r2SCAN+U predicts that LiNi3O4 (C2/m) has a calculated smallest direct band-gap energy Eg,dir of 0.65 eV. HSE06 predicts that GdTa3O9 (P21/m) has a calculated smallest direct band-gap energy Eg,dir of 5.07 eV and a calculated fundamental gap including spin–orbit effects of 4.88 eV. HSE06 predicts that Rb4In2S5 (C2) has a calculated smallest direct band-gap energy Eg,dir of 2.62 eV and a calculated fundamental gap including spin–orbit effects of 2.58 eV. HSE06 gives In6TeO12 (R-3) a calculated smallest direct band-gap energy Eg,dir of 2.87 eV and a calculated fundamental gap including spin–orbit effects of 2.87 eV. HSE06 predicts that ZrBr2Cl2 (P2/c) has a calculated smallest direct band-gap energy Eg,dir of 4.05 eV and a calculated fundamental gap including spin–orbit effects of 3.99 eV. HSE06 predicts that stannite copper cadmium germanium sulfide has a calculated smallest direct band-gap energy Eg,dir of 1.60 eV and a calculated fundamental gap including spin–orbit effects of 1.60 eV. Experiment gives Cu2CdGeS4 (orthorhombic, Pmn21) a band gap of 2.05 eV. HSE06+D3 gives YBiTe3 (R3m) a calculated smallest direct band-gap energy Eg,dir of 1.25 eV, a calculated fundamental gap including spin–orbit effects of 0.07 eV, a theoretical density of 7.06 g/cm3 and a signed distance to the hull of all other phases (positive above) of 41 meV/atom. Measurements on YBiTe3 (Bi2Te2S type, R-3m) find a density of 6.78 g/cm³ (directly measured density). HSE06 predicts that CdAl4As4S (Cm) has a calculated smallest direct band-gap energy Eg,dir of 2.54 eV and a calculated fundamental gap including spin–orbit effects of 2.34 eV. HSE06 gives Bi2W2O9 (Pbcn) a calculated smallest direct band-gap energy Eg,dir of 3.54 eV. HSE06 gives Er4Zr3O12 (P-1) (remark: 4f levels left out) a calculated smallest direct band-gap energy Eg,dir of 6.01 eV and a calculated fundamental gap including spin–orbit effects of 5.84 eV. HSE06 gives tristrontium aluminate (R3) a calculated smallest direct band-gap energy Eg,dir of 5.15 eV and a calculated fundamental gap including spin–orbit effects of 5.07 eV. In the lab, Sr3Al2O6 (Pa-3) shows a band gap of 6.3 eV. HSE06 predicts that Ag2CdSiSeS3 (Cm) has a calculated smallest direct band-gap energy Eg,dir of 1.99 eV, a calculated fundamental gap including spin–orbit effects of 1.84 eV, a theoretical density of 4.74 g/cm3 and a signed distance to the hull of all other phases (positive above) of 28 meV/atom. HSE06 gives YInTe3 (R3m) a calculated smallest direct band-gap energy Eg,dir of 1.15 eV. HSE06 gives alpha-zinc metaphosphate (C2/c) a calculated smallest direct band-gap energy Eg,dir of 7.19 eV. HSE06 gives α-dirubidium telluride (Pnma) a calculated smallest direct band-gap energy Eg,dir of 2.51 eV and a calculated fundamental gap including spin–orbit effects of 2.35 eV. In experiments on Rb2Te (phase not stated), the band gap is 3.3 eV. r2SCAN gives zircon-type scandium orthoarsenate (I41/amd) a calculated smallest direct band-gap energy Eg,dir of 4.70 eV. HSE06 predicts that BaSr2PbF8 (I4/mmm) has a calculated smallest direct band-gap energy Eg,dir of 6.97 eV and a calculated fundamental gap including spin–orbit effects of 6.20 eV. HSE06 predicts that KWSbO6 (Ima2) has a calculated smallest direct band-gap energy Eg,dir of 4.67 eV and a calculated fundamental gap including spin–orbit effects of 4.45 eV. r2SCANh gives Cu2HgGeSeS3 (Cm) a calculated smallest direct band-gap energy Eg,dir of 0.85 eV, a theoretical density of 5.79 g/cm3 and a signed distance to the hull of all other phases (positive above) of 13 meV/atom. HSE06 predicts that Rb2MgZnF6 (P4/mmm) has a calculated smallest direct band-gap energy Eg,dir of 8.16 eV and a calculated fundamental gap including spin–orbit effects of 7.66 eV. HSE06 gives Sb2TeSe2 (R3m) a calculated smallest direct band-gap energy Eg,dir of 0.65 eV and a calculated fundamental gap including spin–orbit effects of 0.33 eV. HSE06 gives KZnSb (P63/mmc) a calculated smallest direct band-gap energy Eg,dir of 1.25 eV, a theoretical density of 3.94 g/cm3 and a signed distance to the hull of all other phases (positive above) of -105 meV/atom. HSE06 predicts that TiGe4O10 (P-1) has a calculated smallest direct band-gap energy Eg,dir of 3.89 eV and a calculated fundamental gap including spin–orbit effects of 3.73 eV. HSE06 predicts that BaZrN2 (P4/nmm) has a calculated smallest direct band-gap energy Eg,dir of 2.07 eV. Experiment gives it a smallest direct gap of 1.99 eV (298 K, diffuse reflectance). HSE06 predicts that KZnAs (P63/mmc) has a calculated smallest direct band-gap energy Eg,dir of 1.16 eV and a calculated fundamental gap including spin–orbit effects of 1.07 eV. HSE06 gives AgAuI4 (C2/c) a calculated smallest direct band-gap energy Eg,dir of 0.73 eV and a calculated fundamental gap including spin–orbit effects of 0.68 eV. HSE06 gives wolframite-type ScNbO4 (P2/c) a calculated smallest direct band-gap energy Eg,dir of 5.20 eV and a calculated fundamental gap including spin–orbit effects of 5.14 eV. In the lab, ScNbO4 (P2/c) shows a band gap of 4.8 eV (monoclinic wolframite-type, powder, UV-vis diffuse reflectance). HSE06 gives Cu2CdSnSe3S (Cm) a calculated smallest direct band-gap energy Eg,dir of 0.76 eV and a calculated fundamental gap including spin–orbit effects of 0.70 eV. r2SCAN predicts that Cu3Nb2O8 (P-1) has a calculated smallest direct band-gap energy Eg,dir of 1.15 eV. Experiment gives Cu3Nb2O8 (P-1) a band gap of 2.5 eV (film, 145 nm, 295 K, UV-vis absorption edge). HSE06 gives brannerite-type cadmium metavanadate (C2/m) a calculated smallest direct band-gap energy Eg,dir of 3.68 eV and a calculated fundamental gap including spin–orbit effects of 3.61 eV. HSE06 gives La4Ga6O15 (Ima2) a calculated smallest direct band-gap energy Eg,dir of 4.73 eV and a calculated fundamental gap including spin–orbit effects of 4.72 eV. HSE06 gives AgIn3As2Te2 (P-4m2) a calculated smallest direct band-gap energy Eg,dir of 0.36 eV and a calculated fundamental gap including spin–orbit effects of 0.19 eV.